monoclinic Ag2ZnGeTe4 (Pc) (temperature: 900, bands: hse06, carriers: holes, doping: 19) was studied in derived from AMSET without the carriers' screening of phonons (r2SCAN's bands fitted to HSE06's, with spin-orbit coupling), and from the phonons' Boltzmann equation (r2SCAN+rVV10), where its maximum p-type thermoelectric figure of merit at 900 K (κL scaled from 300 K) equals 2.47.
Within AMSET without the carriers' screening of phonons (r2SCAN's bands fitted to HSE06's, with spin-orbit coupling), monoclinic Cu2MoO4 (C2/c) (temperature: 900, bands: hse06, carriers: electrons, doping: 19) is found to have a thermoelectric power from AMSET for 10¹⁹ electrons/cm³ at 900 K of -622 uV/K, a maximum n-type power factor at 900 K (AMSET) of 5.7 μW/(cm K²), a maximum n-type power factor along the best axis at 900 K (AMSET) of 6.4 μW/(cm K²), an n-type power factor anisotropy at 900 K (AMSET, best-axis peak over worst-axis value at the same doping) of 1.4 and a peak n-type ZT at 900 K with an assumed lattice thermal conductivity of 0.46.
orthorhombic LiUCo2B8(102) (Pmc2_1) was studied in r²SCAN, where its surface energy σ equals 2.16 J/m².
Within r2SCAN+rVV10, orthorhombic LuS2(010) (Pnma) is found to have a surface energy σ of 0.76 J/m².
Within r²SCAN, hexagonal LiMg2Nb3B12 (P6/mmm) is found to have a magnetization M of 0.00 μB/atom.
Within HSE06, Cu2ZnSiSe3S (Cm) is found to have a magnetization M of 0.00 μB/atom.
Within Boltzmann equation in PET-MAD, on a structure that the potential relaxed and DFT didn't, CdZnSb4 (P41) (temperature: 300) is found to have an off-diagonal share of the lattice thermal conductivity at 300 K in an MLIP-based BTE calculation of 2.34 %, a τ_4ph⁻¹/τ_tot⁻¹ for heat-carrying phonons at T = 300 K (machine-learned potential, Boltzmann equation) of 9.8 %, a Λ50 at 300 K (phonon BTE, MLIP) of 161.5 nm, a 300 K lattice thermal conductivity (LTC) along a from the Peierls–Boltzmann equation using a machine-learned potential of 3.97 W/(m K), a κph,b (300 K, MLIP + BTE) of 3.97 W/(m K) and a phonon thermal conductivity along the c axis at 300 K from the BTE with an ML potential of 3.10 W/(m K).
Within r²SCAN, hexagonal HfTiPt6 (P6_3/mmc) is found to have a logarithmic moment ω_log of the Eliashberg spectral function at the r2SCAN level of 13.8 meV and a λ⟨ω²⟩ of 18 meV².
Within r2SCAN+U, monoclinic Co3Mn7O11 (P2_1) is found to have a bulk modulus K of 123 GPa.
When BaCuScS3 (Cmcm) is measured, the band gap is 2.06 eV (powder, diffuse reflection spectroscopy). Within HSE06, orthorhombic BaCuScS3 (Cmcm) is found to have a calculated Eg^dir of 1.99 eV.
Within r2SCAN+rVV10, trigonal Mg2Hf2Te4IBr3 (P3m1) is found to have a bulk modulus K of 24 GPa.
CsIn2SbAs (Pmmn) was studied in PBEsol, where its ρ_calc equals 5.59 g cm⁻³, its energy above the convex hull of competing phases equals 27 meV/atom and its DOS(EF) equals 0.17 per eV per atom.
Within r2SCAN+rVV10, tetragonal CuInTe2(101) (I-42d) is found to have a surface energy σ of 0.53 J/m².
Within r2SCAN+U, orthorhombic RhWO4 (Cmmm) is found to have a calculated energy gap of 0.25 eV.
AgScV2Te4 (R3m) was studied in HSE06, where its calculated Eg^dir equals 1.41 eV.
Within r²SCAN, BaSnGeSbAs (Pmm2) (remark: without scattering by electrons) is found to have a r2SCAN phonon thermal conductivity in the a direction at 300 K from Boltzmann transport theory of 0.67 W/(m K), a κL along b at 300 K (r2SCAN, phonon BTE) of 0.75 W/(m K), a κL,c(300 K) from DFT (r2SCAN) + phonon BTE of 0.54 W/(m K), a Tr(κL)/3 of the isotopically pure material at 300 K (BTE, r2SCAN functional) of 0.66 W/(m K) and a r2SCAN-BTE phonon thermal conductivity at 300 K, maximised over all directions of 0.75 W/(m K).
NaTl2Cl3 (Cmmm) was studied in Meep, on r2SCAN with the gap of HSE06, where its WGP ER (λ = 193 nm) equals 25.3 dB and its wire-grid transmittance T at λ = 193 nm equals 28 %.
orthorhombic KLi11B2P2(PO4)4 (Imm2) was studied in an independent-particle absorption spectrum (r2SCAN, shifted to HSE06's gap), where its calculated absorption onset relative to the band gap equals 0.18 eV, its birefringence at a wavelength of 589 nm equals 0.388 and its index of refraction at 589 nm equals 1.82.
Within PBEsol, Na2Zn15Al2 (R-3m) is found to have a V/N of 15.7 Å3/atom.
Within r²SCAN, orthorhombic HgZn5Se3S3 (Pmm2) is found to have a ρ_calc of 5.41 g cm⁻³, an energy above the convex hull of competing phases of 30 meV/atom and a cohesive energy per atom of 2.81 eV per atom.
Within r²SCAN, the (0001) surface of MgPtTeO6 (P-31c) (remark: may be polar) is found to have a surface energy σ of 1.57 J/m².
In experiments on LiCrO2 (R-3m), the ordered moment is 2.68 μB (for Cr, neutron diffraction). orthorhombic LiCrO2 (Pnma) was studied in r²SCAN, where its maximum local moment m_max equals 2.37 μ_B, its Js equals 0.00 T and its energy gain of the FM state over the most stable alternative spin configuration equals -54 meV per magnetic atom.
orthorhombic Fe2Pd (Immm) was studied in r²SCAN, where its formation energy from the elements equals -0.05 eV per atom.
Within r²SCAN, rhombohedral MgGaF3 (R3m) is found to have a V/N of 12.8 Å3/atom.